First-principles data

## PtCuGaIn in F-43m, cubic
rSCAN results
volume: 16 A^3/atom

## C3BrN in P21/m, monoclinic, at a pressure of 4 GPa
PET-MAD-S 1.6+D3(BJ) (machine-learned potential) results
volume: 15 A^3/atom

## PdAu5In2 in Pmm2, orthorhombic
MACE-MPA-0 (machine-learned potential) results
lowest zone-centre optic mode frequency (negative when imaginary): 34.77 cm-1

## FeZn6 in Fm-3m, cubic, magnetic ordering: ferromagnetic
LDA results
net magnetic moment μ: 0.1 μB per atom

## Ag2CdSnTe4 in I-42m, tetragonal, under uniaxial strain of +2% in the [001] direction
HSE06 results
E_onset (α = 10 μm⁻¹): 1.456 eV
optical reflectance for 589 nm light: 28.30 %
n at 589 nm: 2.938
extinction coefficient κ (λ = 589 nm): 0.940
n at 193 nm: 1.645
extinction coefficient κ (λ = 193 nm): 2.027

## H4MnAs3NS6 in R3, rhombohedral, ε_biax = +0.75% in the (0001) plane
HSE06 results
theoretical VBM–CBM gap: 3.0 eV
experiment: unstrained H4MnAs3NS6 (R3): band gap = 2.08 eV (optical absorption edge)

## Hf4Co2Cu in R-3m, rhombohedral
WC results
formation energy from the elements: -0.2 eV atom⁻¹

## double perovskite La2ZnPtO6
TM results
volume: 13 A^3/atom